Simulation summary

Compound	Space group	Functional	Remark	Result	experiment
BaYAlSe4	P21	r2SCAN+rVV10	-	mass density 4.88 g/cm³; energy relative to competing phases 52 meV/atom; energy of cohesion 4.89 eV/atom	-
FeRhO$_{3}$	P6$_{3}$/mmc	PBE+U	-	site magnetic moment (max.) 3.60 μB; magnetisation μ$_{0M}$ 0.00 T; min(E$_{non}$-FM) − E$_{FM}$ -280 meV per magnetic atom	-
KRuO$_{3}$	P6$_{3}$/mmc	r2SCAN	-	site magnetic moment (max.) 1.17 μB; magnetisation μ$_{0M}$ 0.00 T; min(E$_{non}$-FM) − E$_{FM}$ -199 meV per magnetic atom	-
soluble anhydrite (CaSO$_{4}$)	P6$_{4}$22	r2SCAN	-	mass density 2.55 g/cm³; energy relative to competing phases 13 meV/atom; energy of cohesion 5.11 eV/atom	density = 2.58 g/cm³ (α-CaSO4 III (soluble anhydrite)); CaSO4 (Cmcm): cohesive energy = 2887.8 kJ/mol (298 K, enthalpy of atomisation at 298.15 K)
AlP	Cmc2$_{1}$	HSEsol	-	calculated minimum direct band gap 2.68 eV; mass density 2.31 g/cm³	AlP (F-43m): smallest direct gap = 3.62 eV (experimental value from Madelung's handbook); AlP (cubic, F-43m): density = 2.4 g/cm³ (300 K)
Na2LiYF6	P21/c	r2SCAN	-	ΔE$_{f}$ -3.5 eV/atom	-
Ba3Bi2O6	I4/mmm	HSE06	-	calculated minimum direct band gap 1.67 eV	-
TlBa2O3Br	P-6m2	r2SCAN	-	magnetic moment per atom 0.0 μ_B/atom	-
Co2P	Pnma	r2SCAN+rVV10	-	ΔE$_{f}$ -0.4 eV/atom	formation enthalpy = -45 kcal/mol (298 K)
K$_{2}$ReF$_{6}$	Fm-3m	r2SCAN	-	magnetic moment per atom 0.0 μ_B/atom	-
TbTiSi	P4/nmm	r2SCAN	4f moments left out	magnetic moment per atom 0.1 μ_B/atom	-
BaCaCoN2	C2/m	r2SCAN linear response, mean field	-	molecular-field Néel point from a linear-response calculation 668 K	-
BiOs$_{2}$O$_{6}$	P-31m	the learned potential PET-MAD, at its own relaxed structure and not DFT's	-	volume after relaxation with a machine-learning potential only 12.78 Å³/atom; E$_{form}$ (relaxed and evaluated with an ML potential) -1.052 eV/atom; energy above the hull after geometry optimization with a machine-learning force field alone 158 meV/atom	-
Be$_{2}$AlCrO$_{5}$	Cc	PBE	-	volume per atom 9 Å³/atom	-
C14 VBe$_{2}$	P6$_{3}$/mmc	PBE	-	ΔE$_{f}$ -0.2 eV/atom	-
Cs2Ba3SnCl4	Immm	HSEsol	-	ΔE$_{f}$ -1.8 eV/atom	-
CrOsO$_{4}$	Pnc2	r2SCAN	-	volume per atom 10 Å³/atom	-
CNI	R3m	r2SCAN+D4	-	calculated energy band gap 4.7 eV	-
Nd$_{3}$Zn$_{3}$Ge$_{4}$	I-43d	r2SCAN+rVV10	4f moments left out	magnetic moment per atom 0.0 μ_B/atom	-
Nb3Cu2As4	P-3m1	r2SCAN	-	magnetic moment per atom 0.0 μ_B/atom	-
Nb$_{4}$O$_{5}$	P4$_{2}$/nmc	r2SCAN	-	calculated energy band gap 0.3 eV	-
Mg3PN	Pm-3m	r2SCAN+rVV10	-	mass density 2.75 g/cm³; energy relative to competing phases 13 meV/atom; energy of cohesion 3.66 eV/atom	-
TlNiBrCl$_{2}$	I4/mcm	r2SCAN+U+rVV10	-	volume per atom 23 Å³/atom	-
MgNi$_{2}$O$_{4}$	Imma	r2SCAN	-	magnetic moment per atom 0.0 μ_B/atom	-